DFT results

Compound	Symmetry	Case	Theory	Remark	Calculated band gap [eV]	expt.
MnRhAsO	Pmmn	spins 90° spiral	DFT-HSE06	-	0.00	-
TaWIr3Co3	No. 38	at 5 GPa	PBEsol+DMFT	-	0.00	-
Hg2Be2SeTe3	P3m1	-	HSEsol	-	0.38	-
CsPbBr3	No. 140	-	DFT-HSE06	-	2.54	-
Zn3V2O8	No. 166	+1% equibiaxial strain in (0001)	GLLB-SC	-	4.53	unstrained Zn3V2O8 (Cmce): band gap 2.96 eV (powder, UV-vis absorption edge with integrating sphere)
Sr5PbSe6	No. 162	-	DFT (LDA)	-	2.29	-
SnBi2ZrO6	R3	+4.5% shear strain between [0001] and [1-100]	DFT (LDA)	-	1.69	-
B2 ReAl	-	-	LAK	-	0.00	-
WC-type NbN	P-6m2	+4.5% shear strain between [11-20] and [1-100]	DFT-HSE06	-	0.00	unstrained NbN (phase not stated): band gap 0 eV (a metal, no gap)
Mn2SeTe	No. 156	-	DFT (LDA)	not the ground state	0.00	Mn2SeTe (alloy, P63mc): band gap 2.7 eV (film, UV-visible optical transmission)
MgBi2O6	C2/m	-	MVS	-	0.62	MgBi2O6 (P42/mnm): optical gap 1.61 eV (diffuse reflectance)
C8H4P2	P21/c	-	HSE06+D3	-	2.76	-